Simulation summary

high-barium disilicate, temp. 300 K by r²SCAN -> lattice contribution to the thermal conductivity 1.4 W/m·K, lattice thermal conductivity κl in the absence of isotopic disorder 1.4 W/m·K, phonon thermal conductivity for a grain size of 100 nm 1.3 W/m·K, lattice thermal diffusivity (D_lat) 0.79 mm²/s, mode-heat-capacity-weighted average anharmonic linewidth as a percentage of frequency 3.6
ZnMoO4 [P-1], at 300 K by r²SCAN -> median mean free path (MFP) of heat-conducting phonons 13 nm, median lifetime of heat-carrying phonons 5.4 ps
NiIr2Sn4 [#166], iridium-193 Mössbauer spectra by r²SCAN -> quadrupole splitting (QS) at the Ir site -3.07 mm/s, zz component of the Ir electric-field-gradient tensor in its principal axis system -19.9 ×10²¹ V/m², EFG asymmetry parameter η at the Ir site 0.00
half-Heusler LiAlSi(110) deposited on cuprite Cu2O(110) by r²SCAN+rVV10 -> W_sep 1.81 J/m^2, dipole potential step across the interface -0.40 eV
L12 FePt3 [Pm-3m] by r²SCAN0 -> heat of formation -0.5 eV atom⁻¹; vs observed: formation enthalpy -82.6 kJ/mol
lanthanum dialuminide (LaAl2) [#74] by r²SCAN -> zz component of the La electric-field-gradient tensor in its principal axis system 2.15 ×10²¹ V/m², EFG asymmetry parameter η at the La site 0.24, magnitude of the La quadrupole coupling constant 10.7 MHz, max. NQR freq. (La) 2.28 MHz
Na2PtSe2 [#36], Mg_Na center, Wyck. 4a, frac. coords. 0 0.06 0 by DD-RSH-CAM -> (+/-) charge transition level above the VBM 1.97 eV, (+/-) charge transition level below the CBM 0.41 eV
Mg0.938Cu0.062O [#225], random solid solution by r²SCAN -> spin magnetisation per atom 0.00 μ_B/atom